## PtAg3 (Pm-3m)
OFR2 results
volume: 16.2 Å³/atom

## CaCdF4 (Pmmn), m/n superlattice, m = 2, n = 2
PET-MAD-S 1.6 (machine-learned potential) results
volume: 13.2 Å³/atom

## BeCu2GeTe4 (I-42m)
MACE-MPA-0 (machine-learned potential) results
volume: 26.5 Å³/atom

## InB4P4Sb (I-4)
MS0 results
volume: 15.0 Å³/atom

## Hg3As2I2 (P-1)
rVV10 results
remark: doubtful: it relaxed to a cell whose proportions differ from the given one's by over 8%
volume: 32.7 Å³/atom

## VWN (P31m)
r2SCAN+rVV10 results
volume: 11.3 Å³/atom

## TiMo (Cmme)
EAM (force field) results
volume: 16.5 Å³/atom

## Mg2HgZn3Te6 (P3m1)
r²SCAN results
volume: 31.4 Å³/atom

## SrCaZnGa (F-43m)
GGA-PBEsol results
volume: 25.8 Å³/atom

## VTi2SiC4 (P3m1), uniaxially strained by -1% along [11-20]
HSE results
volume: 11.7 Å³/atom

## ZnSe (zinc selenide), uniaxially strained by +3% along [111]
PET-MAD-S 1.6 (machine-learned potential) results
volume: 23.1 Å³/atom
experiment: unstrained ZnSe (F-43m): volume 22.55 Å³/atom (diffraction)

## B5P3AsSb (R3m)
GGA-PBEsol results
volume: 13.2 Å³/atom